Calculated properties

With HSE06@PBE, we obtain for the (112̄0) facet of trigonal Cd₂Te₃Zn in P3m1 (9.2 Å film) a theoretical E_gap of 2.13 eV.
Calculations on collapsed tetragonal As₂CaFe₂ with DFT (PBEsol) yield a density of states within about 0.2 eV of the Fermi energy of 0.509 states/eV per atom.
Calculations on trigonal CdMg₃Te₆Zn₂ in P31m with PET-OMat-S (machine-learned potential) yield an average volume per atom of 33.1 Å³ per atom.
Calculations on the (112̄0) facet of rhombohedral AgBr₂Cu in R3m (4.1 Å film) with PET-OMAD-S (machine-learned potential) yield a surface energy per unit area of 0.10 J m⁻².
Calculations on the (100) facet of tetragonal Mn₂Sb in P4/nmm (7.7 Å film) with DFT (PBEsol) (remark: not the ground state) yield a ⟨dNN⟩ of 2.585 Å, a slab thickness d between the centres of the outermost atoms of 6.481 Å and a closest atom–atom distance of 2.558 Å.
Calculations on the (100) facet of monoclinic CRu₂Si in P2₁ (8.8 Å film) with DFT (PBEsol) yield a WF of 4.41 eV.
Calculations on a N-on-O substitution in rhombohedral CoOPdS in R3m (1 in 7) with LAK (remark: doubtful: it includes the strain energy of another functional's geometry) yield a substitution energy of 3.63 eV.
As measured, bulk PtTe (R-3m) has a band gap of 0 eV (a metal, no gap). With WC, we obtain for the (112̄0) facet of rhombohedral PtTe in R3̄m (4.0 Å film) a theoretical E_gap of 0.00 eV.
Calculations on rhombohedral GaO₆Sc₃ in R3 with DFT (PBEsol) yield a theoretical density of 4.494 g cm⁻³, a ⟨dNN⟩ of 2.009 Å, an a of 5.245 Å, a c-axis length of 13.99 Å, an avg. distance from Sc to its 6 NNs of 2.119 Å and an avg. distance from Ga to its 6 NNs of 2.028 Å.
Calculations on the (110) facet of zinc-blende HgSe in F4̄3m (8.7 Å film) with r²SCAN+rVV10 yield a conduction band minimum below the vacuum level of 4.74 eV.
Calculations on the (110) facet of monoclinic In₂O₇Si₂ in C2/m (5.2 Å film) with SevenNet-0 (machine-learned potential) yield a surface energy per unit area of 0.80 J m⁻².
With DFT (PBE), we obtain for an O-on-F substitution in cubic FLi in Fm3̄m (1 in 27) a substitution energy of 4.61 eV.
Experimentally, Co2NiS4 (Fd-3m) has a = 9.392 Å (powder). Calculations on thiospinel Co₂NiS₄ with r2SCAN meta-GGA yield a theoretical density of 5.042 g cm⁻³, a ⟨dNN⟩ of 2.182 Å, an a of 9.295 Å and an avg. distance from Ni to its 4 NNs of 2.157 Å.
Calculations on TiSiC2 in P63mc with DFT (PBE) yield an elastic stiffness constant C33 of 354.2 GPa, an elastic stiffness constant C44 of 38.69 GPa, a ν_VRH of 0.316, a polycrystalline P-wave velocity of 8.918 km/s, a polycrystalline transverse sound velocity of 4.631 km/s and a Debye temperature (elastic) of 677.1 K.
Calculations on the (11-20) surface of Al2O3 in R-3 (7.3 Å film) with DFT (PBE) yield a ⟨dNN⟩ of 1.812 Å, a slab thickness d between the centres of the outermost atoms of 6.739 Å and a closest atom–atom distance of 1.716 Å.
With r2SCAN meta-GGA, we obtain for C15 LaRu2 in Fd-3m a density of states within about 0.4 eV of the Fermi energy of 1.305 states/eV per atom.